Formula	Symmetry	System	Method	Remark	Result	experiment
ordered CdSe0.6Te0.4	R3m, No. 160	-	HSEsol+SOC	-	computed band-gap energy 0.56 eV	CdSe0.6Te0.4 (hexagonal, P63mc): band gap 1.55 eV (film, optical absorption)
monoclinic zinc tungstate	-	-	PBEsol	-	heat of formation -1.99 eV atom⁻¹	formation enthalpy -1231 kJ/mol (298 K, Kubaschewski's thermochemical tables)
rhombohedral tin telluride	-	-	RPA@r2SCAN	doubtful: it includes the strain energy of another functional's geometry	heat of formation -0.27 eV atom⁻¹	SnTe (NaCl structure (B1), Fm-3m): formation enthalpy -61.2 kJ/mol, or -0.317 eV/atom (298 K)
scheelite-type calcium molybdate	I41/a, No. 88	-	PBE0	-	computed band-gap energy 5.62 eV	band gap 3.87 eV (powder, optical band gap)
Mn2La2O3Te2	I4/mmm, No. 139	-	HSE06	-	computed direct gap Eg,dir 2.531 eV; maximum atom-resolved spin moment 4.229 μB	-
Pt5Ta	C2/m, No. 12	+3% biaxial strain in the (001) plane	MACE-MPA-0 (machine-learned potential)	-	minimum optical phonon frequency ω_min at the Γ point (imaginary modes negative) 74.83 cm-1	-
SnBi2Te	I-42d, No. 122	-	PBEsol	-	heat of formation 0.24 eV atom⁻¹	-
RbSrSbCl6	P312	-	PBEsol	-	elastic stiffness c33 9.78 GPa; elastic stiffness c44 5.53 GPa; VRH Poisson's ratio 0.333; vL (polycrystal) 2.575 km s⁻¹; transverse elastic wave velocity in the polycrystal 1.288 km s⁻¹; elastic-constant Debye temperature TD 131.5 K	-
CrRbS2	R3m, No. 160	-2% biaxial strain in the (10-10) plane	PBEsol	-	total magnetic moment per atom 0.75 μB per atom	-
LaCuAl3	Fmm2	-	PBEsol	-	computed band-gap energy 0.00 eV	-
Co2ZnSn	Fm-3m	+0.8% biaxial strain in the (110) plane	HSE06	-	density of electronic states g(E) within roughly 0.2 eV on either side of the Fermi level 0.498 states/eV per atom; electron spin polarization in an energy window around EF -69.70 %; maximum atom-resolved spin moment 1.802 μB	-
CoCu7	Fm-3m, No. 225	-	HISS	not the ground state	mean atomic volume 12.1 Å^3/atom	-